DFT results

crystal	space group	case	functional	remark	result	experimental value
Cd2SiTe4(100) slab	I-4, No. 82	-	r2SCAN+rVV10	-	surface energy per unit area 0.56 J/m²	-
A15 V3Au(211) slab	Pm-3n, No. 223	-	r2SCAN	-	vacuum work function 4.07 eV	-
NbO(AsO4)	P4/n, No. 85	carriers: electrons	HSE06	-	HSE06 conduction-band effective mass in the light-mass direction 0.56 m_0; largest principal electron effective mass (HSE06) 5.94 m_0; assured DOS mass m_d* for electrons from HSE06 1.16 m_0; HSE06 conduction-band complexity factor 1.7; assured electron Fermi-surface complexity factor N_v*K* at the HSE06 level 1.7; minimum vertical separation between the two lowest conduction bands near the CBM (HSE06) 0.50 eV	-
cubic Y2O3	-	-	r2SCANh	-	magnetization M 0.00 μB per atom	-
Ca3PdSi3	C2/m, No. 12	spin-orbit: if heavy	r2SCAN	-	electron-phonon-coupling-weighted log-average phonon energy 16.5 meV; product λ⟨ω²⟩ of EPC constant and mean square phonon frequency in r2SCAN, with any SOC correction 174 meV²	-
AgCuHgSiS4	Pc, No. 7	-	r2SCAN+rVV10	-	magnetization M 0.00 μB per atom	-
CaMnO3	Pnma, No. 62	-	r2SCAN+U	-	elastic shear modulus 114 GPa; Young's modulus of elasticity 287 GPa	-
CdZnTe2	I-42d, No. 122	-	strained cells' levels (r2SCAN, without spin-orbit coupling)	-	electron deformation potential 6.6 eV	-
Cu2BeSnSe4	I-4, No. 82	-	HSE06	-	calculated energy band gap 1.23 eV	-
Hg4ZnTe5	R3m	-	HSE06+D3	-	mean atomic volume 32.2 Å^3/atom	-
TiMo3	Immm, No. 71	-	G₀W₀@r2SCAN	-	G0W0 electron lifetime at 2 eV 12.2 fs; G0W0 electron inelastic scattering length at 2 eV 5.6 nm; G0W0 electron inelastic scattering length at 5 eV 1.1 nm; inelastic lifetime τ of 2 eV holes in the G0W0 approximation 6.4 fs; inelastic mean free path (IMFP) of 2 eV holes from G₀W₀ 1.8 nm	-
LaMgSi2	I41/amd	-	G₀W₀@r2SCAN	-	G0W0 electron lifetime at 2 eV 16.8 fs; G0W0 electron inelastic scattering length at 2 eV 2.5 nm; G0W0 electron inelastic scattering length at 5 eV 0.6 nm; inelastic lifetime τ of 2 eV holes in the G0W0 approximation 10.4 fs; inelastic mean free path (IMFP) of 2 eV holes from G₀W₀ 3.16 nm	-
Rb2Zn3SiP4	Ibam, No. 72	temperature: 300	Boltzmann equation in r2SCAN+rVV10	-	average κ_lat (r2SCAN+vdW, 300 K) 2.55 W/m-K; smallest principal value of the lattice thermal conductivity tensor at 300 K from the Boltzmann transport equation with r²SCAN 1.54 W/m-K; lattice thermal conductivity anisotropy ratio κ_max/κ_min at 300 K (BTE, r2SCAN) 2.09; mean ratio of phonon line width to phonon frequency at 300 K (DFT-BTE, r2SCAN) 2.37 %; fraction of the phonon thermal conductivity carried by interband tunneling at 300 K (r2SCAN BTE) 7.06 %	-
Zr2Hg	I4/mmm	-	r2SCAN	-	calculated energy band gap 0.00 eV	-
MgHgO2	R-3m, No. 166	-	a calculation of effective masses (r2SCAN on HSE06's structure, without spin-orbit coupling)	-	splitting between the top two valence bands at the VBM 0.00 eV	-
LiCuIn2Te4	I-4, No. 82	-	HSE06 with spin-orbit coupling, on the junction's k-mesh	-	calculated bandgap of the junction crystal including SOC 1.26 eV	-
Cd2ZnS3	Imm2, No. 44	-	HSE06	-	calculated energy band gap 2.40 eV	-
CrTiTe4(100) slab	C2/m, No. 12	-	r2SCAN	-	vacuum work function 5.42 eV	-
FeCo7	Im-3m	-	r2SCAN	-	ρ 8.79 g/cc; formation energy with respect to competing phases 4 meV per atom; cohesive energy per atom 4.77 eV atom⁻¹; total DOS at the Fermi energy 0.83 per eV per atom	-
ScTi2O5	C2/c, No. 15	wavelength: 633, thickness: 10	PBEsol, from the optical spectrum	-	free-carrier plasma energy 1.73 eV	-
Ag4Zn3(105) slab	I4/mmm, No. 139	-	r2SCAN	-	surface energy per unit area 0.98 J/m²	-
defect chalcopyrite ZnGa2Te4	I-4, No. 82	-	r2SCAN	-	calculated minimum vertical gap between the valence and conduction bands 1.55 eV	band gap = 1.35 eV (defect chalcopyrite, 298 K, structure uncertain)
Hf3ZnO	Cmcm, No. 63	-	r2SCAN	-	elastic shear modulus 88 GPa; Young's modulus of elasticity 224 GPa	-
Ti2Ge3Si	C2221	-	r2SCAN	-	phonon-limited resistivity at 300 K along the most conductive direction (r2SCAN, with any spin-orbit correction) 12.84 μΩ-cm	-
CrVO4-type InPO4	-	-	r2SCAN	-	magnetization M 0.00 μB per atom	-
Sr4GaSn3	Pmm2, No. 25	-	r2SCAN	-	mean atomic volume 34.0 Å^3/atom	-
HoTi6Sn4	R-3m, No. 166	-	r2SCAN+rVV10	-	mean atomic volume 19.9 Å^3/atom	-
LiSnF3	P21/c, No. 14	-	the Bethe-Salpeter equation for an X-ray absorption spectrum (on r2SCAN's bands)	at one of F's 3 sites	X-ray absorption cross section at the first maximum of the fluorine K edge from the Bethe–Salpeter equation 0.94 Mb	-
full-Heusler Co2FeSi	-	-	r2SCAN	-	elastic shear modulus 124 GPa; Young's modulus of elasticity 315 GPa	-
C15 GdNi2(331) slab	-	-	r2SCAN	-	vacuum work function 3.23 eV	-
wurtzite LiBr	P63mc, No. 186	-	HSE06	-	calculated energy band gap 6.21 eV	LiBr (Fm-3m): band gap = 7.6 eV
delafossite CuInO2	R-3m, No. 166	-	HSE06, of the electrons alone, at long wavelengths	-	birefringence 0.171; refractive index n 2.084	-